According to r2SCAN+rVV10, AgWO3(OH)·H2O (space group P2_1, #4) has an average volume per atom of 10 Å3/atom.
According to HSE06, RbTlH2S2 (space group I4/m) has an average volume per atom of 24 Å3/atom.
At the r2SCAN level, Y3Ni2Rh2Pb13 intermetallic (space group P4_232, #208) shows an average volume per atom of 25 Å3/atom.
According to r2SCAN, the niobium molybdenum boride NbMoB2 (space group Amm2, #38) has an average volume per atom of 11 Å3/atom.
According to r2SCAN+rVV10, KTlWO4 (space group Pnma) has an average volume per atom of 18 Å3/atom.
Experimentally, YP (Fm-3m) has a volume of 22.57 Å³/atom (diffraction). According to r2SCAN, rock-salt yttrium phosphide has an average volume per atom of 23 Å3/atom.
At the r2SCAN+D4 level, (HF)3(NF3) (space group P2_1, #4) shows an average volume per atom of 11 Å3/atom.
According to PBEsol, Li2PdP2 (space group I41/amd) has an average volume per atom of 14 Å3/atom.
At the r2SCAN level, ordered Sr1.75Ca0.25SiS4 (space group P1, #1) shows an average volume per atom of 24 Å3/atom.
According to r2SCAN, CsRbCoH5 (space group Ama2) has an average volume per atom of 17 Å3/atom.
At the r2SCAN+rVV10 level, CsCaICl2 (space group I4/mcm, #140) shows an average volume per atom of 35 Å3/atom.
At the r2SCAN+rVV10 level, the lithium cadmium arsenide Li4CdAs2 (space group Pmm2, #25) shows an average volume per atom of 17 Å3/atom.
When Rb2PdC2 (P-3m1) is measured, the volume is 26.30 Å³/atom (diffraction). At the r2SCAN+rVV10 level, Rb2PdC2 (space group P-31m) shows an average volume per atom of 26 Å3/atom.
At the PBEsol level, the barium titanium sulfide BaTi4S8 (space group R-3m, #166) shows an average volume per atom of 23 Å3/atom.
According to r2SCAN+rVV10, Lu4NH4 (space group P3m1, #156) has an average volume per atom of 13 Å3/atom.
According to r2SCAN, the calcium palladium hydride CaPd3H (space group Pm-3m, #221) has an average volume per atom of 14 Å3/atom.
According to HSE06, RaSrHfSnO6 (space group Pmmm, #47) has an average volume per atom of 14 Å3/atom.
According to r2SCAN+D4, AlSbI5 (space group C2, #5) (spin polarisation off) has an average volume per atom of 45 Å3/atom.
At the r2SCAN+rVV10 level, LaPS4 (space group P2_1/c, #14) shows an average volume per atom of 23 Å3/atom.
According to r2SCAN, Ra4BiS5 (space group I4/m) has an average volume per atom of 34 Å3/atom.
In experiments on LiPd (Pm-3m), the volume is 13.31 Å³/atom (diffraction). At the r2SCAN level, CsCl-type LiPd shows an average volume per atom of 13 Å3/atom.
In the lab, AuTeI (P21/c) shows a volume of 32.36 Å³/atom (diffraction). According to optB86b-vdW, AuTeI (space group P2_1/c, #14) has an average volume per atom of 34 Å3/atom.
At the r2SCAN+rVV10 level, the thallium lanthanum copper selenide Tl3LaCu2Se4 (space group C2/m, #12) shows an average volume per atom of 27 Å3/atom.
At the r2SCAN level, the calcium zinc tungsten nitride Ca2ZnWN4 (space group I-4, #82) shows an average volume per atom of 15 Å3/atom.